{"compound": "ordered In0.5Ga0.5P", "space_group": "No. 156", "system": "(0001)-plane biaxial strain: -1.5%", "method": "PBEsol", "hole effective mass m_h* harmonically averaged over directions [m₀]": 0.239, "E_strain [meV atom⁻¹]": 5.371, "half-trace of the in-plane stress tensor (compression negative) [GPa]": -2.499}
{"compound": "Co3Fe8MnNi4", "space_group": "No. 99", "method": "HSEsol", "magnetization M [μB/atom]": 2.20}
{"compound": "Al2Ga3InN6", "space_group": "No. 146", "method": "r²SCAN+D3(BJ)", "calculated bandgap [eV]": 2.52}
{"compound": "thortveitite-type In2Ge2O7", "space_group": "C2/m", "system": "+1.5% shear strain between [001] and [010]", "method": "r²SCAN+D3(BJ)", "conduction-band effective mass [m₀]": 0.26}
{"compound": "GaPW", "space_group": "No. 5", "system": "(001)-plane biaxial strain: +3%", "method": "r2SCAN", "DOS near E_F (about ±0.2 eV) [states/eV per atom]": 0.294, "E_strain [meV atom⁻¹]": 20.50, "half-trace of the in-plane stress tensor (compression negative) [GPa]": 7.314}
{"compound": "NiPt", "space_group": "No. 51", "system": "6 GPa", "method": "r2SCAN", "atomic volume [A^3/atom]": 12.9}
{"compound": "Al2PbRb2Sn", "space_group": "No. 99", "method": "PBEsol", "remark": "doubtful", "DOS near E_F (about ±0.2 eV) [states/eV per atom]": 0.168}
{"compound": "O2Y2Zr", "space_group": "No. 139", "method": "PBEsol", "density ρ [g/cc]": 4.725, "mean nearest-neighbor separation [angstrom]": 2.499, "a-axis lattice constant [angstrom]": 3.741, "c lattice constant [angstrom]": 15.12, "avg. NN distance at the Y site (4 neighbors) [angstrom]": 2.188}
{"compound": "MgPb4SSe4", "space_group": "No. 87", "system": "+1% biaxial (001) strain at constant perpendicular cell length", "method": "r2SCAN", "calculated bandgap [eV]": 1.21}
{"compound": "In3AlAs3P", "space_group": "P3m1", "method": "PBEsol", "E_form [eV/atom]": -0.24}
{"compound": "Cu4Ti3", "space_group": "No. 139", "system": "uniaxially strained by -1.6% along [001]", "method": "PBEsol", "DOS near E_F (about ±0.2 eV) [states/eV per atom]": 0.554, "spin polarisation in the vicinity of the Fermi level [%]": 3.58, "maximum spin magnetic moment on a single atom [Bohr magnetons]": 0.236, "E_strain [meV atom⁻¹]": 1.792, "longitudinal stress in uniaxial tension (+) or compression (−) [GPa]": -2.577, "expt.": "unstrained Cu4Ti3 (I4/mmm): ordered moment 0.17 μB (single crystal, for Ti, 5 K, single-crystal neutron diffraction)"}
{"compound": "ζ′-Au5Sn", "system": "-4.5% biaxial (11-20) strain at constant perpendicular cell length", "method": "TPSS", "DOS near E_F (about ±0.2 eV) [states/eV per atom]": 0.263}
{"compound": "α-PbO2-type O2Sn", "space_group": "No. 60", "system": "uniaxially strained by +1.2% along [001]", "method": "rigid-ion Morse (force field)", "E_strain [meV atom⁻¹]": 1.513, "longitudinal stress in uniaxial tension (+) or compression (−) [GPa]": 3.417}
{"compound": "IrCo5", "space_group": "P-62m", "system": "+3.6% shear strain between [1-100] and [0001]", "method": "vdW-DF-C09", "DOS near E_F (about ±0.2 eV) [states/eV per atom]": 1.352, "spin polarisation in the vicinity of the Fermi level [%]": 2.29, "maximum spin magnetic moment on a single atom [Bohr magnetons]": 1.588}
{"compound": "CuZn7", "space_group": "No. 69", "system": "-4.5% biaxial (010) strain at constant perpendicular cell length", "method": "r2SCAN", "mean nearest-neighbor separation [angstrom]": 2.489, "minimum first-shell distance around Zn [angstrom]": 2.488, "distance from Zn to its farthest first-shell neighbor [angstrom]": 2.713}
{"compound": "C3Nb4Ti", "space_group": "No. 194", "system": "16 GPa", "method": "PBEsol", "DOS near E_F (about ±0.4 eV) [states/eV per atom]": 0.653}